crystal  symmetry  system  functional  remark  result  measured
GeSi$_{3}$  P$\bar{6}$m2  -  PET-OMAD-S (machine-learned potential)  without LO-TO splitting  maximum zone-center phonon frequency (no LO-TO splitting) 489 1/cm  Si0.75Ge0.25 (diamond-type random alloy, Fd-3m): highest zone-centre phonon = 502 cm⁻¹ (film, 300 K, Raman scattering)
Zr₂MoAg  P4/mmm, #123  -  DFT (PBEsol)  -  B$_{0}$ 133 GPa  -
MgCdSi2SbP3  P1  -  PET-OMat-S (machine-learned potential)  -  volume 23.5 Å³ per atom  -
Ga$_{2}$MgS$_{2}$Te$_{2}$  C2  -  PBEsol+D3(BJ)  -  E$_{f}$ -0.67 eV atom⁻¹  -
ZnCdO$_{2}$  I$\bar{4}$2d  -  DFT (PBEsol)  without LO-TO splitting  maximum zone-center phonon frequency (no LO-TO splitting) 518 1/cm  -
AlTlLi$_{2}$Se$_{2}$S$_{2}$  C2  -  r2SCAN meta-GGA  -  E$_{f}$ -1.07 eV atom⁻¹  -
Al$_{4}$GaN$_{5}$  Imm2  +1% [100] uniaxial strain  WC  -  computed band gap 3.13 eV  -
2H-WS$_{2}$  P6$_{3}$/mmc  -  PET-OMAD-S+D3(BJ) (machine-learned potential)  -  volume 16.5 Å³ per atom  volume = 17.68 Å³/atom (diffraction)
Hg$_{3}$CdTeSe$_{3}$  Cm  -  r2SCAN meta-GGA  -  ρ$_{calc}$ 7.266 g/cm^3; ⟨d$_{NN}$⟩ 2.686 Å; a 8.872 Å; b 8.868 Å; lattice constant c 7.672 Å; β angle of the conventional unit cell 125.2 deg  -
LaAsO$_{4}$  I4$_{1}$/amd  cell parameters taken from InAsO$_{4}$  DFT (PBEsol)  without LO-TO splitting  maximum zone-center phonon frequency (no LO-TO splitting) 1013 1/cm  -
InCoPtSc  F$\bar{4}$3m  -  rev-vdW-DF2+SOC  -  net magnetic moment μ 0.27 μB per atom  -
Ti$_{2}$N$_{2}$O  C2/m  cell parameters taken from Hf$_{2}$N$_{2}$O  r2SCAN meta-GGA  without LO-TO splitting  maximum zone-center phonon frequency (no LO-TO splitting) 712 1/cm  -
GaSc$_{3}$N$_{4}$  Pmmm  (010)-plane biaxial strain: +1.6%  r2SCAN meta-GGA  -  a 3.196 Å; b 4.438 Å; lattice constant c 6.345 Å; ρ$_{calc}$ 4.809 g/cm^3; ⟨d$_{NN}$⟩ 2.219 Å; minimum first-shell distance around Sc 2.219 Å  -
RuPdSi2  Fm-3m  -  r2SCAN meta-GGA  -  volume 13.2 Å³ per atom  -
Al$_{3}$Ni$_{5}$  Cmmm  (100)-plane biaxial strain: +2%  PET-OMat-S (machine-learned potential)  without LO-TO splitting  maximum zone-center phonon frequency (no LO-TO splitting) 391 1/cm  -
CdScRbBr$_{6}$  P312  -  MACE-MPA-0 (machine-learned potential)  -  volume 39.0 Å³ per atom  -
ErBa$_{2}$PO$_{6}$  Fm$\bar{3}$m  -  LDA+U  -  net magnetic moment μ 0.30 μB per atom  -
CoRhFeSi  F$\bar{4}$3m  -  DFT-LDA  -  net magnetic moment μ 1.15 μB per atom  -
Ga$_{2}$Cd$_{2}$CaN$_{4}$  Cm  cell parameters taken from CaMg$_{2}$Ga$_{2}$N$_{4}$  GW (G₀W₀@r2SCAN)  -  computed minimum vertical band gap 1.541 eV  -
Al$_{2}$GaInP$_{4}$  I$\bar{4}$  -  HSE06 hybrid DFT  -  volume 21.7 Å³ per atom  -
LiK$_{3}$Rb$_{2}$O$_{2}$Te  Pmm2  -  SevenNet-0 (machine-learned potential)  -  Hill shear modulus 6.41 GPa; aggregate Young's modulus Y (VRH) 17.38 GPa; VRH Poisson's ratio 0.355; polycrystalline longitudinal elastic wave velocity v$_{l}$ 3.229 km/s; transverse elastic wave velocity in the polycrystal 1.530 km/s; Debye characteristic temperature from elastic data 163.8 K  -
PtNa$_{2}$I$_{6}$  R$\bar{3}$  +3% [11$\bar{2}$0] uniaxial strain  rVV10  -  lowest ω$_{opt}$(Γ) (< 0 if imaginary) 36.79 1/cm  -
Ag$_{4}$La  I4/mmm  -  PET-OMat-S (machine-learned potential)  -  E$_{f}$ -0.20 eV atom⁻¹  -
Hg$_{2}$Ag$_{4}$Si$_{2}$Te$_{5}$Se$_{3}$  P1  -  DFT (PBEsol)  -  computed band gap 0.36 eV  -